Calculated properties

At the DFT-PBEsol level, Sn₄S₅Se₃ [Cm] (-0.8% uniaxial strain along [100]) (remark: doubtful) shows a hole eff. mass (directional harmonic avg.) of 0.551 m₀.
At the MACE-MPA-0 (machine-learned potential) level, Si5CGe4 [Imm2] (+1.5% biaxial strain in the (001) plane) (remark: without LO-TO splitting) shows a highest phonon wavenumber at q = 0 (without LO–TO splitting) of 503 1/cm.
According to PBE0@PBE, a freestanding sheet of BiSbTe₃ has a calculated direct gap Eg,dir of 1.940 eV.
At the SevenNet-l3i5 (machine-learned potential) level, Cu2ScGaO4 [P-3m1] shows an enthalpy of formation of -1.83 eV per atom.
At the SevenNet-l3i5 (machine-learned potential) level, In₂GaAl₃Sb₃As₃ [Cm] shows a volume of 28.5 Å3/atom.
According to PBEsol+D3, CaAl₂Si₂ [P3̄m1] (+1% biaxial strain in the (0001) plane) has a near-Fermi-level density of states (DOS, window half-width ≈ 0.2 eV) of 0.155 states/eV per atom, a strain energy per atom of 2.127 meV atom⁻¹ and a mean in-plane normal stress in the tension-positive convention of 1.606 GPa.
At the DFT (LDA) level, γ-Si₃N₄ [Fd3̄m] shows a calculated direct gap Eg,dir of 3.243 eV. Measurements on it find a band gap of 4.8 eV (c (cubic)).
According to DFT-PBE, Cr₃Pt₉Ga₄ [P4/mmm] has a magnetic moment per atom of 0.24 μB per atom.
According to DFT-PBEsol, SnSi₅ [Imm2] (on the lattice of GeSi5) has a nearest-neighbor distance averaged over all atoms of 2.330 angstrom and an average distance from the Sn site to its 4 nearest neighbors of 2.511 angstrom.
At the r²SCAN+D3(BJ) level, In₄S₃Se₃ [P2/m] (+3% biaxial strain in the (001) plane, other dimensions held) shows a nearest-neighbor distance averaged over all atoms of 2.648 angstrom, a minimum first-shell distance around In of 2.555 angstrom and a distance from indium to the furthest atom in its first coordination sphere of 2.964 angstrom.
At the DFT-PBEsol level, face-centered cubic Ir shows an elastic stiffness constant C44 of 284.5 GPa, a Poisson's ratio (Hill) of 0.240, a longitudinal acoustic velocity (polycrystalline average) of 5.604 km s⁻¹, a transverse sound velocity vt of the polycrystalline aggregate of 3.276 km s⁻¹ and a θD from elastic constants of 448.5 K. In the lab, it shows a C44 of 270 GPa (0 K), a Poisson's ratio of 0.26 (fcc, 298 K, annealed), a longitudinal speed of sound of 5.32 km/s (polycrystal), a transverse speed of sound of 3050 m/s (fcc) and a Debye temperature of 425 K (fcc, 0 K).
At the PET-OMAD-S (machine-learned potential) level, NaAgZnO₂ [I4mm] (at 7.5 GPa) shows a volume of 12.9 Å3/atom.
At the TPSS level, RbHgBr₃ [Pm3̄m] shows a near-Fermi-level density of states (DOS, window half-width ≈ 0.2 eV) of 0.127 states/eV per atom.
According to PET-OMat-S (machine-learned potential), HfTa₃Si₄ [Pmm2] (remark: without LO-TO splitting) has a highest phonon wavenumber at q = 0 (without LO–TO splitting) of 387 1/cm.
According to PET-OMAD-S (machine-learned potential), PdAgCuBi [P3m1] has a lowest optical phonon frequency at Γ (imaginary shown as negative) of 62.53 1/cm.
According to DFT-PBE, Co₃Ni₂Si₁₀ [C2/m] (+1.2% biaxial strain in the (001) plane) has a near-Fermi-level density of states (DOS, window half-width ≈ 0.4 eV) of 0.233 states/eV per atom, a strain energy per atom of 2.797 meV atom⁻¹ and a mean in-plane normal stress in the tension-positive convention of 2.948 GPa.
At the MS2 level, Mo₂SSe₃ [P3m1] (remark: doubtful: it includes the strain energy of another functional's geometry) shows an enthalpy of formation of -0.73 eV per atom.
According to DFT-PBE, Ag₅HgSbO₆ [P3̄1c] (-2.4% biaxial strain in the (11-20) plane) has a unit cell dimension a of 5.965 angstrom, a length of lattice vector c of 12.18 angstrom, a calculated density of 8.249 g/cm3, a nearest-neighbor distance averaged over all atoms of 2.113 angstrom, a minimum first-shell distance around Sb of 2.025 angstrom and a distance from antimony to the furthest atom in its first coordination sphere of 2.043 angstrom.
According to DFT-PBE, ScInN2 [P4/mmm] (remark: doubtful) has a hole eff. mass (directional harmonic avg.) of 0.535 m₀.
According to DFT-PBEsol, Fe2Se3O9 [P63/m] (+3% uniaxial strain along [0001], other dimensions held) (remark: not the ground state) has a maximum site-projected spin moment of 3.934 μB, a strain energy per atom of 3.086 meV atom⁻¹ and a uniaxial tensile stress (negative in compression) of 2.762 GPa.
According to DFT-PBEsol, antifluorite Li₂O has a unit cell dimension a of 4.586 angstrom, a calculated density of 2.058 g/cm3 and a nearest-neighbor distance averaged over all atoms of 1.986 angstrom. Measurements on it find a = 4.628 Å (antifluorite) and a density of 2.01 g/cm³ (fluorite, X-ray).
According to HSEsol, WMoS4 [C2/m] (at 1.5 GPa) has a calculated energy band gap of 1.18 eV. When WMoS4 (alloy, P63/mmc) at ambient pressure is measured, the band gap is 1.4 eV (photoluminescence at ambient conditions).
At the PBE+D3(BJ) level, SnSSe [P3m1] (on the lattice of GeSSe) shows a bulk elastic modulus of 73 GPa.
According to DFT-PBE, EuNi₂As₂ [I4/mmm] (-0.8% biaxial strain in the (001) plane) has an out-of-plane strain ε⊥ for the (001) orientation of 0.904 %.
According to DFT-PBE, MgCd₂ZnTe₄ [I4̄] (-1% biaxial strain in the (001) plane) has a calculated direct gap Eg,dir of 1.104 eV.
At the DFT-PBEsol level, In2TaVO8 [Amm2] (+1.2% uniaxial strain along [010]) shows a volume of 14.2 Å3/atom.
According to SevenNet-l3i5 (machine-learned potential), Mg₂GeSiO₆ [Cc] has a volume of 11.7 Å3/atom.
According to SevenNet-0+D3(BJ) (machine-learned potential), Lu₂GaAlO₆ [R3] has an isotropic shear modulus μ (Hill approximation) of 80.78 GPa, a Young's modulus (Voigt–Reuss–Hill average) of 212.0 GPa, an elastic stiffness constant C11 of 321.7 GPa, an elastic stiffness constant C12 of 152.5 GPa, an elastic stiffness constant C13 of 127.5 GPa and an elastic stiffness constant C33 of 252.2 GPa.
According to DFT-PBE, LuSc₃Ga₂Al₂O₁₂ [R3] (-1.2% uniaxial strain along [0001]) has a mean lateral strain ε_lat of 0.225 %.
According to TPSS, InGaAs2 [P-4m2] (on the lattice of InGaP2) has a calculated energy band gap of 0.50 eV. As measured, unstrained Ga0.5In0.5As (alloy, F-43m) has a band gap of 0.81 eV.
According to DFT-PBEsol, FeNiO₂ [C2/m] has a maximum site-projected spin moment of 3.308 μB.
At the DFT-PBE level, tetragonal WO₃ [P4/nmm] (remark: doubtful) shows an elastic stiffness constant C33 of 164.8 GPa.